orthorhombic Pb2SbNbO6 (Amm2), +2.4% biaxial strain in the (001) plane by HSE06@PBE -> theoretical VBM–CBM gap 1.44 eV
monoclinic ordered GeS0.5Se0.5 (P2_1/m), +1.5% shear strain between [100] and [010] by HSE06@PBE (remark: doubtful: the step to a band edge, which was taken from another method's bands, may not hold here) -> theoretical VBM–CBM gap 1.42 eV [experimental value: unstrained GeS0.5Se0.5 (alloy, Pnma): band gap 1.28 eV (optical absorption)]
In2PI (P3m1), at 1.5 GPa by DFT-LDA -> theoretical VBM–CBM gap 0.00 eV
trigonal GaB2N2As (P3m1), at 2.5 GPa by GGA-PBEsol -> theoretical VBM–CBM gap 0.00 eV
monoclinic Ge7Se6Te (C2/m), at 4.5 GPa by PBEsol+SOC (remark: doubtful: so small a gap may close between the k-points) -> theoretical VBM–CBM gap 0.06 eV
cubic ordered Hf0.75Ti0.25N (Pm-3m), +1% biaxial strain in the (111) plane by GGA-PBEsol -> theoretical VBM–CBM gap 0.00 eV
gray selenium (Se), +2% biaxial strain in the (0001) plane, other dimensions held by HSE06@PBE -> theoretical VBM–CBM gap 1.13 eV [experimental value: unstrained Se (P3121): band gap 1.8 eV (298 K)]
Sr3PCl3 (Pm-3m), on the lattice of Ca3PCl3 by GW (G₀W₀@PBE) -> theoretical VBM–CBM gap 1.93 eV
orthorhombic AgSbF2Br2 (Pmn2_1) by DFT-LDA -> theoretical VBM–CBM gap 1.74 eV
trigonal ordered Mg0.25Cd0.75Te (P3m1), +3% uniaxial strain along [11-20] by GGA-PBE -> theoretical VBM–CBM gap 0.85 eV
wurtzite CdS (P6_3mc) by GGA-PBE -> theoretical VBM–CBM gap 1.24 eV [experimental value: band gap 2.4 eV (295 K)]
α-AlAsO4, +3% biaxial strain in the (0001) plane, other dimensions held by HSE03 -> theoretical VBM–CBM gap 5.31 eV